Calculated properties

Compound & Space group & Functional & Remark & Result & experiment \\
\hline
Al$_2$CS & I$\bar{4}$2d & r2SCAN+rVV10 & - & lattice thermal conductivity along a at 300 K by the Boltzmann equation in r2SCAN 63.49 W/(m K); lattice thermal conductivity along b at 300 K by the Boltzmann equation in r2SCAN 63.49 W/(m K); lattice thermal conductivity along c at 300 K by the Boltzmann equation in r2SCAN 70.84 W/(m K); free path beyond which half of the heat is carried at 300 K by the Boltzmann equation in r2SCAN 133.3 nm; mean lattice thermal conductivity with one isotope of each element at 300 K by the Boltzmann equation in r2SCAN 67.13 W/(m K); share of the heat-carrying phonons' scattering that is by four-phonon collisions at 300 K by the Boltzmann equation in r2SCAN 5.2 % & - \\
chalcopyrite BeGeP$_2$ & - & r2SCAN+rVV10 & - & lattice thermal conductivity along a at 300 K by the Boltzmann equation in r2SCAN 65.95 W/(m K); lattice thermal conductivity along b at 300 K by the Boltzmann equation in r2SCAN 65.95 W/(m K); lattice thermal conductivity along c at 300 K by the Boltzmann equation in r2SCAN 69.01 W/(m K); free path beyond which half of the heat is carried at 300 K by the Boltzmann equation in r2SCAN 517.2 nm; mean lattice thermal conductivity with one isotope of each element at 300 K by the Boltzmann equation in r2SCAN 80.25 W/(m K); share of the heat-carrying phonons' scattering that is by four-phonon collisions at 300 K by the Boltzmann equation in r2SCAN 5.3 % & - \\
α-germanium monoselenide & Pnma & r2SCAN+rVV10 & - & lattice thermal conductivity along a at 300 K by the Boltzmann equation in r2SCAN 1.40 W/(m K); lattice thermal conductivity along b at 300 K by the Boltzmann equation in r2SCAN 8.93 W/(m K); lattice thermal conductivity along c at 300 K by the Boltzmann equation in r2SCAN 3.67 W/(m K); free path beyond which half of the heat is carried at 300 K by the Boltzmann equation in r2SCAN 24.0 nm; mean lattice thermal conductivity with one isotope of each element at 300 K by the Boltzmann equation in r2SCAN 4.90 W/(m K); share of the heat-carrying phonons' scattering that is by four-phonon collisions at 300 K by the Boltzmann equation in r2SCAN 12.0 % & thermal conductivity 2.2 W/(m K) (polycrystal, 300 K), thermal conductivity 2.5 W/(m K) (300 K) \\
PrNbO4 & C2/c & r2SCAN & - & lattice thermal conductivity along a at 300 K by the Boltzmann equation in r2SCAN 3.71 W/(m K); lattice thermal conductivity along b at 300 K by the Boltzmann equation in r2SCAN 2.95 W/(m K); lattice thermal conductivity along c at 300 K by the Boltzmann equation in r2SCAN 4.16 W/(m K); free path beyond which half of the heat is carried at 300 K by the Boltzmann equation in r2SCAN 9.9 nm; mean lattice thermal conductivity with one isotope of each element at 300 K by the Boltzmann equation in r2SCAN 3.62 W/(m K); share of the heat-carrying phonons' scattering that is by four-phonon collisions at 300 K by the Boltzmann equation in r2SCAN 19.6 % & - \\
beta-NaFeO2-type lithium gallium sulfide & - & r2SCAN & - & lattice thermal conductivity along a at 300 K by the Boltzmann equation in r2SCAN 11.68 W/(m K); lattice thermal conductivity along b at 300 K by the Boltzmann equation in r2SCAN 10.71 W/(m K); lattice thermal conductivity along c at 300 K by the Boltzmann equation in r2SCAN 13.49 W/(m K); free path beyond which half of the heat is carried at 300 K by the Boltzmann equation in r2SCAN 99.6 nm; mean lattice thermal conductivity with one isotope of each element at 300 K by the Boltzmann equation in r2SCAN 12.23 W/(m K); share of the heat-carrying phonons' scattering that is by four-phonon collisions at 300 K by the Boltzmann equation in r2SCAN 10.6 % & thermal conductivity 10.06 W/(m K) (along c, 296.6 K, laser flash) \\
ordered In$_{0.125}$Ga$_{0.875}$As & F$\bar{4}$3m & r2SCAN & - & lattice thermal conductivity along a at 300 K by the Boltzmann equation in r2SCAN 24.94 W/(m K); lattice thermal conductivity along b at 300 K by the Boltzmann equation in r2SCAN 24.94 W/(m K); lattice thermal conductivity along c at 300 K by the Boltzmann equation in r2SCAN 24.94 W/(m K); free path beyond which half of the heat is carried at 300 K by the Boltzmann equation in r2SCAN 259.1 nm; mean lattice thermal conductivity with one isotope of each element at 300 K by the Boltzmann equation in r2SCAN 25.43 W/(m K); share of the heat-carrying phonons' scattering that is by four-phonon collisions at 300 K by the Boltzmann equation in r2SCAN 9.6 % & - \\
CaV2O6 & C2/m & r2SCAN & - & lattice thermal conductivity along a at 300 K by the Boltzmann equation in r2SCAN 2.05 W/(m K); lattice thermal conductivity along b at 300 K by the Boltzmann equation in r2SCAN 6.68 W/(m K); lattice thermal conductivity along c at 300 K by the Boltzmann equation in r2SCAN 3.47 W/(m K); free path beyond which half of the heat is carried at 300 K by the Boltzmann equation in r2SCAN 6.0 nm; mean lattice thermal conductivity with one isotope of each element at 300 K by the Boltzmann equation in r2SCAN 4.02 W/(m K); share of the heat-carrying phonons' scattering that is by four-phonon collisions at 300 K by the Boltzmann equation in r2SCAN 22.2 % & - \\
kyawthuite (BiSbO4) & C2/c & r2SCAN & - & lattice thermal conductivity along a at 300 K by the Boltzmann equation in r2SCAN 8.52 W/(m K); lattice thermal conductivity along b at 300 K by the Boltzmann equation in r2SCAN 6.91 W/(m K); lattice thermal conductivity along c at 300 K by the Boltzmann equation in r2SCAN 9.54 W/(m K); free path beyond which half of the heat is carried at 300 K by the Boltzmann equation in r2SCAN 33.8 nm; mean lattice thermal conductivity with one isotope of each element at 300 K by the Boltzmann equation in r2SCAN 7.95 W/(m K); share of the heat-carrying phonons' scattering that is by four-phonon collisions at 300 K by the Boltzmann equation in r2SCAN 8.3 % & - \\
O$_6$Sc$_2$U & P4$_2$/mnm & r2SCAN & - & lattice thermal conductivity along a at 300 K by the Boltzmann equation in r2SCAN 8.98 W/(m K); lattice thermal conductivity along b at 300 K by the Boltzmann equation in r2SCAN 8.98 W/(m K); lattice thermal conductivity along c at 300 K by the Boltzmann equation in r2SCAN 8.52 W/(m K); free path beyond which half of the heat is carried at 300 K by the Boltzmann equation in r2SCAN 33.6 nm; mean lattice thermal conductivity with one isotope of each element at 300 K by the Boltzmann equation in r2SCAN 8.83 W/(m K); share of the heat-carrying phonons' scattering that is by four-phonon collisions at 300 K by the Boltzmann equation in r2SCAN 4.5 % & - \\
ilmenite sodium bismuthate(V) & - & r2SCAN & - & lattice thermal conductivity along a at 300 K by the Boltzmann equation in r2SCAN 6.50 W/(m K); lattice thermal conductivity along b at 300 K by the Boltzmann equation in r2SCAN 6.50 W/(m K); lattice thermal conductivity along c at 300 K by the Boltzmann equation in r2SCAN 2.41 W/(m K); free path beyond which half of the heat is carried at 300 K by the Boltzmann equation in r2SCAN 33.4 nm; mean lattice thermal conductivity with one isotope of each element at 300 K by the Boltzmann equation in r2SCAN 5.13 W/(m K); share of the heat-carrying phonons' scattering that is by four-phonon collisions at 300 K by the Boltzmann equation in r2SCAN 8.3 % & - \\
tetragonal Cu2InBS4 & I-4, no. 82 & r2SCAN & - & lattice thermal conductivity along a at 300 K by the Boltzmann equation in r2SCAN 4.37 W/(m K); lattice thermal conductivity along b at 300 K by the Boltzmann equation in r2SCAN 4.37 W/(m K); lattice thermal conductivity along c at 300 K by the Boltzmann equation in r2SCAN 4.26 W/(m K); free path beyond which half of the heat is carried at 300 K by the Boltzmann equation in r2SCAN 64.4 nm; mean lattice thermal conductivity with one isotope of each element at 300 K by the Boltzmann equation in r2SCAN 4.38 W/(m K); share of the heat-carrying phonons' scattering that is by four-phonon collisions at 300 K by the Boltzmann equation in r2SCAN 12.9 % & - \\
Y6IrO12 & R-3 & r2SCAN & without scattering by spins & lattice thermal conductivity along a at 300 K by the Boltzmann equation in r2SCAN 5.06 W/(m K); lattice thermal conductivity along b at 300 K by the Boltzmann equation in r2SCAN 5.06 W/(m K); lattice thermal conductivity along c at 300 K by the Boltzmann equation in r2SCAN 6.36 W/(m K); mean lattice thermal conductivity with one isotope of each element at 300 K by the Boltzmann equation in r2SCAN 5.49 W/(m K); lattice thermal conductivity in its best direction at 300 K by the Boltzmann equation in r2SCAN 6.36 W/(m K) & - \\
B$_2$S$_6$Sr$_3$ & C2/c & r2SCAN & - & lattice thermal conductivity along a at 300 K by the Boltzmann equation in r2SCAN 1.83 W/(m K); lattice thermal conductivity along b at 300 K by the Boltzmann equation in r2SCAN 1.54 W/(m K); lattice thermal conductivity along c at 300 K by the Boltzmann equation in r2SCAN 1.42 W/(m K); free path beyond which half of the heat is carried at 300 K by the Boltzmann equation in r2SCAN 16.7 nm; mean lattice thermal conductivity with one isotope of each element at 300 K by the Boltzmann equation in r2SCAN 1.64 W/(m K); share of the heat-carrying phonons' scattering that is by four-phonon collisions at 300 K by the Boltzmann equation in r2SCAN 8.2 % & - \\
AgIn$_2$PSe$_2$ & I$\bar{4}$m2 & r2SCAN+rVV10 & - & lattice thermal conductivity along a at 300 K by the Boltzmann equation in r2SCAN 1.54 W/(m K); lattice thermal conductivity along b at 300 K by the Boltzmann equation in r2SCAN 1.54 W/(m K); lattice thermal conductivity along c at 300 K by the Boltzmann equation in r2SCAN 0.57 W/(m K); free path beyond which half of the heat is carried at 300 K by the Boltzmann equation in r2SCAN 7.1 nm; mean lattice thermal conductivity with one isotope of each element at 300 K by the Boltzmann equation in r2SCAN 1.22 W/(m K); share of the heat-carrying phonons' scattering that is by four-phonon collisions at 300 K by the Boltzmann equation in r2SCAN 41.0 % & - \\
Ga$_2$OY$_4$ & P2$_1$/m & r2SCAN & without scattering by electrons or spins; metallic, and in good metals electrons carry most of the heat; the lattice part leaves out scattering by electrons, so may be too high & lattice thermal conductivity along a at 300 K by the Boltzmann equation in r2SCAN 2.54 W/(m K); lattice thermal conductivity along b at 300 K by the Boltzmann equation in r2SCAN 2.22 W/(m K); lattice thermal conductivity along c at 300 K by the Boltzmann equation in r2SCAN 3.42 W/(m K); mean lattice thermal conductivity with one isotope of each element at 300 K by the Boltzmann equation in r2SCAN 2.71 W/(m K); lattice thermal conductivity in its best direction at 300 K by the Boltzmann equation in r2SCAN 3.42 W/(m K) & - \\
ordered CaTe$_{0.5}$S$_{0.5}$ & R3m & r2SCAN+rVV10 & - & lattice thermal conductivity along a at 300 K by the Boltzmann equation in r2SCAN 3.69 W/(m K); lattice thermal conductivity along b at 300 K by the Boltzmann equation in r2SCAN 3.69 W/(m K); lattice thermal conductivity along c at 300 K by the Boltzmann equation in r2SCAN 1.25 W/(m K); free path beyond which half of the heat is carried at 300 K by the Boltzmann equation in r2SCAN 11.5 nm; mean lattice thermal conductivity with one isotope of each element at 300 K by the Boltzmann equation in r2SCAN 2.90 W/(m K); share of the heat-carrying phonons' scattering that is by four-phonon collisions at 300 K by the Boltzmann equation in r2SCAN 12.3 % & - \\
K$_2$SnTe$_5$ & I4/mcm & r2SCAN+rVV10 & - & lattice thermal conductivity along a at 300 K by the Boltzmann equation in r2SCAN 0.55 W/(m K); lattice thermal conductivity along b at 300 K by the Boltzmann equation in r2SCAN 0.55 W/(m K); lattice thermal conductivity along c at 300 K by the Boltzmann equation in r2SCAN 1.17 W/(m K); free path beyond which half of the heat is carried at 300 K by the Boltzmann equation in r2SCAN 14.0 nm; mean lattice thermal conductivity with one isotope of each element at 300 K by the Boltzmann equation in r2SCAN 0.77 W/(m K); share of the heat-carrying phonons' scattering that is by four-phonon collisions at 300 K by the Boltzmann equation in r2SCAN 11.0 % & - \\
4H-ZnS & P63mc & r2SCAN & - & lattice thermal conductivity along a at 300 K by the Boltzmann equation in r2SCAN 31.36 W/(m K); lattice thermal conductivity along b at 300 K by the Boltzmann equation in r2SCAN 31.36 W/(m K); lattice thermal conductivity along c at 300 K by the Boltzmann equation in r2SCAN 29.92 W/(m K); free path beyond which half of the heat is carried at 300 K by the Boltzmann equation in r2SCAN 331.5 nm; mean lattice thermal conductivity with one isotope of each element at 300 K by the Boltzmann equation in r2SCAN 33.49 W/(m K); share of the heat-carrying phonons' scattering that is by four-phonon collisions at 300 K by the Boltzmann equation in r2SCAN 18.0 % & ZnS (phase not stated): thermal conductivity 0.27 W/(cm K), or 27 W/(m K) (300 K, pulse method); ZnS (wurtzite, P63mc): thermal conductivity 27 W/(m K) (in the basal plane) \\
MgHg2ZnSe4 & I-4 & r2SCAN+rVV10 & - & lattice thermal conductivity along a at 300 K by the Boltzmann equation in r2SCAN 0.58 W/(m K); lattice thermal conductivity along b at 300 K by the Boltzmann equation in r2SCAN 0.58 W/(m K); lattice thermal conductivity along c at 300 K by the Boltzmann equation in r2SCAN 0.66 W/(m K); free path beyond which half of the heat is carried at 300 K by the Boltzmann equation in r2SCAN 7.9 nm; mean lattice thermal conductivity with one isotope of each element at 300 K by the Boltzmann equation in r2SCAN 0.61 W/(m K); share of the heat-carrying phonons' scattering that is by four-phonon collisions at 300 K by the Boltzmann equation in r2SCAN 42.0 % & - \\
ordered Mg$_{0.75}$Zn$_{0.25}$Te & I$\bar{4}$2m & r2SCAN & - & lattice thermal conductivity along a at 300 K by the Boltzmann equation in r2SCAN 12.45 W/(m K); lattice thermal conductivity along b at 300 K by the Boltzmann equation in r2SCAN 12.45 W/(m K); lattice thermal conductivity along c at 300 K by the Boltzmann equation in r2SCAN 11.84 W/(m K); free path beyond which half of the heat is carried at 300 K by the Boltzmann equation in r2SCAN 269.5 nm; mean lattice thermal conductivity with one isotope of each element at 300 K by the Boltzmann equation in r2SCAN 12.68 W/(m K); share of the heat-carrying phonons' scattering that is by four-phonon collisions at 300 K by the Boltzmann equation in r2SCAN 17.1 % & - \\
Cu$_2$Ga$_2$Se$_3$Te & C2 & r2SCAN & - & lattice thermal conductivity along a at 300 K by the Boltzmann equation in r2SCAN 7.55 W/(m K); lattice thermal conductivity along b at 300 K by the Boltzmann equation in r2SCAN 6.51 W/(m K); lattice thermal conductivity along c at 300 K by the Boltzmann equation in r2SCAN 7.05 W/(m K); free path beyond which half of the heat is carried at 300 K by the Boltzmann equation in r2SCAN 174.2 nm; mean lattice thermal conductivity with one isotope of each element at 300 K by the Boltzmann equation in r2SCAN 7.14 W/(m K); share of the heat-carrying phonons' scattering that is by four-phonon collisions at 300 K by the Boltzmann equation in r2SCAN 12.1 % & - \\
hexagonal LiZnSb & P63mc & r2SCAN & - & lattice thermal conductivity along a at 300 K by the Boltzmann equation in r2SCAN 1.98 W/(m K); lattice thermal conductivity along b at 300 K by the Boltzmann equation in r2SCAN 1.98 W/(m K); lattice thermal conductivity along c at 300 K by the Boltzmann equation in r2SCAN 2.37 W/(m K); free path beyond which half of the heat is carried at 300 K by the Boltzmann equation in r2SCAN 10.5 nm; mean lattice thermal conductivity with one isotope of each element at 300 K by the Boltzmann equation in r2SCAN 2.12 W/(m K); share of the heat-carrying phonons' scattering that is by four-phonon collisions at 300 K by the Boltzmann equation in r2SCAN 18.0 % & - \\
Cs$_2$GeLi$_2$O$_4$ & P$\bar{1}$ & r2SCAN & - & lattice thermal conductivity along a at 300 K by the Boltzmann equation in r2SCAN 1.29 W/(m K); lattice thermal conductivity along b at 300 K by the Boltzmann equation in r2SCAN 1.18 W/(m K); lattice thermal conductivity along c at 300 K by the Boltzmann equation in r2SCAN 0.79 W/(m K); free path beyond which half of the heat is carried at 300 K by the Boltzmann equation in r2SCAN 15.0 nm; mean lattice thermal conductivity with one isotope of each element at 300 K by the Boltzmann equation in r2SCAN 1.08 W/(m K); share of the heat-carrying phonons' scattering that is by four-phonon collisions at 300 K by the Boltzmann equation in r2SCAN 12.2 % & - \\
BaCaMgP$_2$ & Cmc2$_1$ & r2SCAN+rVV10 & - & lattice thermal conductivity along a at 300 K by the Boltzmann equation in r2SCAN 3.81 W/(m K); lattice thermal conductivity along b at 300 K by the Boltzmann equation in r2SCAN 2.15 W/(m K); lattice thermal conductivity along c at 300 K by the Boltzmann equation in r2SCAN 2.72 W/(m K); free path beyond which half of the heat is carried at 300 K by the Boltzmann equation in r2SCAN 35.0 nm; mean lattice thermal conductivity with one isotope of each element at 300 K by the Boltzmann equation in r2SCAN 2.93 W/(m K); share of the heat-carrying phonons' scattering that is by four-phonon collisions at 300 K by the Boltzmann equation in r2SCAN 6.3 % & - \\